Simulation summary

FeI2 (P-3m1); vdW-DF; electronic DOS in a window of about ±0.2 eV centered on the Fermi energy: 1.291 states/eV per atom; Fermi-surface average of vF: 0.836 10⁵ m/s; spin polarization near EF: -100 %; largest single-site spin moment (m_max): 3.533 Bohr magnetons; vs experiment: ordered moment = 3.7 μB (for Fe)